DFT results

- cubic In (Im$\bar{3}$m, cubic), at 1 GPa: DFT-PBE volume 27.0 Å^3/atom; vs experiment: In (I4/mmm) at ambient pressure: volume 26.02 Å³/atom (diffraction)
- monoclinic titanium molybdenum silicide TiMoSi$_{2}$ (P2$_{1}$/m, monoclinic), uniaxial strain ε = -3.6% along [001]: DFT (LDA) calculated bandgap energy 0.00 eV
- PbMg2SSe2 (P-3m1): DFT-PBE harmonic mean of the directional hole effective masses 0.354 m_0, Voigt–Reuss–Hill shear modulus 32.21 GPa, Young's modulus (Voigt–Reuss–Hill average) 81.62 GPa, single-crystal elastic constant C11 93.04 GPa, single-crystal elastic constant C12 38.37 GPa
- trigonal SiC (P3m1, trigonal): Tersoff (force field) (remark: doubtful: it relaxed to a cell whose proportions differ from the given one's by over 8%) volume 10.8 Å^3/atom; vs experiment: SiC (R3m): volume 10.36 Å³/atom (diffraction)
- monoclinic hafnium titanium oxide HfTiO$_{4}$ (P2$_{1}$/m, monoclinic), at 6 GPa: DFT-PBE (remark: doubtful) harmonic mean of the directional hole effective masses 1.547 m_0
- PtGeSb2TeSe4 (Cm): DFT-PBE DOS within ~0.2 eV of E$_{F}$ 0.446 states/eV per atom
- tetragonal yttrium indium aluminum nitride YInAlN$_{3}$ (I4mm, tetragonal): DFT-PBEsol volume 12.0 Å^3/atom
- monoclinic Sb$_{4}$Bi$_{3}$Br$_{3}$ (C2/m, monoclinic), at 1 GPa: PET-OMAD-S (machine-learned potential) volume 30.5 Å^3/atom
- zinc-blende HfN, (001) in-plane biaxial strain of +1.2%: DFT-PBEsol D$_{calc}$ 10.96 g/cm³, mean NN distance 2.116 angstrom, shortest Hf nearest-neighbour distance 2.116 angstrom, d$_{max}$ from Hf to its first coordination shell 2.116 angstrom, strain perpendicular to the (001) plane -1.212 %; vs experiment: unstrained HfN (cubic, Fm-3m): density 13.9 g/cm³
- rhombohedral strontium iron zirconium oxide SrFe$_{2}$ZrO$_{6}$ (R32, rhombohedral): DFT-PBEsol volume 10.6 Å^3/atom
- rhombohedral ZnHgSSe (R3m, rhombohedral), at 4 GPa: PBEsol0 calculated bandgap energy 1.30 eV
- In$_{2}$SeS, 2D form, in-plane strain: +2.4%, biaxial: DFT-PBEsol lowest optical phonon frequency at Γ (imaginary shown as negative) 38.01 1/cm
- cubic intermetallic MnAl (Pm$\bar{3}$m, cubic): optB86b-vdW magnetic moment per atom 0.93 μB/atom
- tetragonal titanium molybdenum nitride TiMoN$_{2}$ (P4/mmm, tetragonal): DFT-PBEsol (remark: doubtful: it includes the strain energy of another functional's geometry) E$_{f}$ -1.08 eV per atom
- L21 SnMnNi$_{2}$: DFT-PBE volume 13.9 Å^3/atom; vs experiment: volume 13.85 Å³/atom (diffraction)
- cubic AlLaO$_{3}$ (Pm$\bar{3}$m, cubic): HSE06@PBE calculated bandgap energy 5.17 eV; vs experiment: AlLaO3 (perovskite, R-3c): band gap 5.6 eV
- trigonal scandium indium gallium selenide Sc$_{2}$InGaSe$_{6}$ (P$\bar{3}$m1, trigonal): MACE-MPA-0+D3(BJ) (machine-learned potential) single-crystal elastic constant C11 60.40 GPa, single-crystal elastic constant C12 83.01 GPa, single-crystal elastic constant C13 25.49 GPa, single-crystal elastic constant C33 108.3 GPa, single-crystal elastic constant C44 14.88 GPa
- MgZn2O3 (P63mc), at 3 GPa: PW91 average electron effective mass 0.23 m_0
- hexagonal hafnium niobium aluminum carbide HfNbAlC (P$\bar{6}$m2, hexagonal): SCAN DOS within ~0.4 eV of E$_{F}$ 0.350 states/eV per atom
- monoclinic lithium silver chloride LiAg$_{3}$Cl$_{4}$ (C2/m, monoclinic), (001) in-plane biaxial strain of -1.5%: DFT-PBEsol (remark: doubtful) harmonic mean of the directional hole effective masses 0.872 m_0
- hexagonal tungsten molybdenum titanium selenide WMo$_{2}$TiSe$_{8}$ (P$\bar{6}$m2, hexagonal): vdW-DF-cx (remark: doubtful: it includes the strain energy of another functional's geometry) E$_{f}$ -0.74 eV per atom
- orthorhombic lithium vanadium oxide Li$_{3}$VO$_{4}$ (Pmn2$_{1}$, orthorhombic), (001) in-plane biaxial strain of +0.75%: DFT-PBEsol calculated direct band gap 4.029 eV; vs experiment: unstrained Li3VO4 (Pmn21): optical gap 3.87 eV (single crystal, UV-visible transmission edge)
- tetragonal intermetallic VMn$_{2}$Al (P4/mmm, tetragonal): DFT-PBE (remark: doubtful) volume 12.3 Å^3/atom
- tetragonal niobium titanium nitride NbTiN$_{2}$ (P4/mmm, tetragonal), constrained to the HfTiN$_{2}$ lattice: DFT-PBEsol DOS within ~0.2 eV of E$_{F}$ 0.465 states/eV per atom, avg. Fermi velocity v$_{F}$ 7.922 10⁵ m/s, Voigt–Reuss–Hill shear modulus 150.1 GPa, Young's modulus (Voigt–Reuss–Hill average) 375.9 GPa, single-crystal elastic constant C11 445.4 GPa, single-crystal elastic constant C12 205.3 GPa
- hexagonal magnesium scandium carbide MgSc$_{2}$C$_{2}$ (P$\bar{6}$m2, hexagonal), (0001) in-plane biaxial strain of +0.5%: DFT-PBE strain energy 0.488 meV/atom, mean biaxial stress (tension positive) 1.153 GPa
- rhombohedral aluminum gallium oxide Al$_{3}$GaO$_{6}$ (R$\bar{3}$, rhombohedral), (0001) in-plane biaxial strain of +2%: DFT-PBEsol average electron effective mass 0.36 m_0
- rhombohedral barium mercury telluride BaHgTe$_{2}$ (R$\bar{3}$m, rhombohedral): DFT-PBEsol E$_{f}$ -0.74 eV per atom
- copper gallium bromide CuGaBr$_{4}$, 2D form, in-plane strain: +1%, biaxial: DFT-PBEsol strain energy 1.141 meV/atom, mean in-plane stress (σ$_{xx}$ + σ$_{yy}$)/2 (negative in compression) 0.492 N/m
- TiTaSi2 (Pmm2): DFT-PBEsol DOS within ~0.2 eV of E$_{F}$ 0.569 states/eV per atom
- CaN2 (I4/mmm): RPBE volume 13.6 Å^3/atom
- orthorhombic CuCoGeSi (Pmc2$_{1}$, orthorhombic), uniaxial strain ε = -2.4% along [010]: PET-OMat-S (machine-learned potential) volume 13.3 Å^3/atom
- beta-pyrochlore Os$_{2}$RbO$_{6}$, uniaxial strain ε = -3% along [001]: DFT-PBEsol DOS within ~0.4 eV of E$_{F}$ 0.609 states/eV per atom, strain energy 7.529 meV/atom, uniaxial stress (tension positive) -5.294 GPa